DFT results

When RbKLi2Se2 (space group P4mm) is calculated with r2SCAN+D3(BJ), the calculated band-gap energy is 3.0 eV.
We ran LDA on TiSiC2 (space group P63mc) (on the lattice of HfSiC2) and found that its calculated band-gap energy is 1.1 eV.
When Mg2GaSi (space group Amm2) is calculated with r2SCAN+D3(BJ), the calculated band-gap energy is 0.0 eV.
When CaGaSiN (space group P4/nmm) is calculated with HSE06, the calculated band-gap energy is 0.0 eV.
When InAl3N2As2 (space group P3m1) is calculated with AM05, the calculated band-gap energy is 0.0 eV.
We ran r2SCAN on NaAlPH (space group P63mc) (at 2.5 GPa) and found that its calculated band-gap energy is 2.6 eV.
When SnSiGe2 (space group Pmm2) (at 1.5 GPa) is calculated with HSE06, the calculated band-gap energy is 0.2 eV.
When Y4CS3 (space group I4/mmm) is calculated with HSE06, the calculated band-gap energy is 0.0 eV.
When RbAgS (space group P63/mmc) is calculated with PBEsol, the calculated band-gap energy is 0.3 eV.
We ran HSE06 on Sc2InAlN4 (space group P4mm) (+2.25% biaxial strain in the (001) plane, other dimensions held) and found that its calculated band-gap energy is 1.4 eV.
We ran HSE06+D3(BJ) on orthorhombic Bi2S3 and found that its calculated band-gap energy is 1.9 eV. As measured, Bi2S3 (Pnma) has a band gap of 1.3 eV (orthorhombic).
When Cs4SiGeS6 (space group Cm) (at 4 GPa) is calculated with DD-r2SCANH, the calculated band-gap energy is 4.8 eV.
When Sc3AlN4 (space group I4/mmm) (-0.5% biaxial strain in the (001) plane) is calculated with r2SCAN, the calculated band-gap energy is 0.8 eV.
We ran GW (G0W0@r2SCAN) on MgHg2BeZn2S6 (space group Cm) and found that its calculated band-gap energy is 2.4 eV.
We ran HSE12s on WMoTe4 (space group Cmm2) and found that its calculated band-gap energy is 1.3 eV.
When InAl3N4 (space group P3m1) (+2.4% biaxial strain in the (0001) plane, other dimensions held) is calculated with HSEsol, the calculated band-gap energy is 2.5 eV.
We ran HSE06 on Ca3GaO (space group Pm-3m) (+1.6% biaxial strain in the (001) plane) and found that its calculated band-gap energy is 0.0 eV.
We ran HSE06 on AlB4P5 (space group R3m) (remark: doubtful) and found that its calculated band-gap energy is 0.4 eV.
When Mg2Cd2SSe3 (space group P3m1) (+2% biaxial strain in the (11-20) plane) is calculated with LDA, the calculated band-gap energy is 0.9 eV.
When MgHfO3 (space group R-3) is calculated with DD-r2SCANH, the calculated band-gap energy is 8.1 eV.
We ran PBEsol+SOC on MnTe (space group P6_3/mmc) (remark: not the ground state) and found that its calculated band-gap energy is 0.0 eV. Experimentally, MnTe (P63/mmc) has a band gap of 1.3 eV (roughly, an indirect gap, at liquid-helium temperature, on a bulk sample).
We ran HSE06 on WN (space group Cm) and found that its calculated band-gap energy is 0.0 eV.
We ran r2SCAN+D3(BJ)-ATM on CaAuHg3 (space group I4mm) (on the lattice of CaAuZn3) and found that its calculated band-gap energy is 0.0 eV.
We ran HSE06 on Sn3Si2C3 (space group Fmm2) and found that its calculated band-gap energy is 0.0 eV.
When CuInAl3GaO8 (space group R3m) (-1.5% biaxial strain in the (0001) plane, other dimensions held) is calculated with r2SCAN, the calculated band-gap energy is 0.4 eV.
We ran HISS on CdHg2S3 (space group Imm2) (on the lattice of MgHg2S3) and found that its calculated band-gap energy is 1.4 eV.
We ran HSE03 on Al3As2Sb (space group Cmc2_1) (on the lattice of Ga3As2Sb) and found that its calculated band-gap energy is 1.7 eV.
When Mg2AlIn3O8 (space group R-3m) (on the lattice of Mg2AlGa3O8) is calculated with r2SCAN, the calculated band-gap energy is 3.8 eV.
We ran HSEsol+SOC on HgGa4P4Se (space group R3m) and found that its calculated band-gap energy is 1.4 eV.
We ran B3LYP on Zn3SSe2 (space group I-4m2) and found that its calculated band-gap energy is 2.9 eV.
When cotunnite-type PbBr2 (space group Pnma) (at 6 GPa) is calculated with r2SCAN, the calculated band-gap energy is 3.5 eV. Measurements on PbBr2 (Pnma) at ambient pressure find an optical gap of 3.97 eV (8 K, polarized reflectance).
We ran HISS on Si6GeCSn4 (space group C2) (+1.2% biaxial strain in the (001) plane) (remark: doubtful) and found that its calculated band-gap energy is 0.4 eV.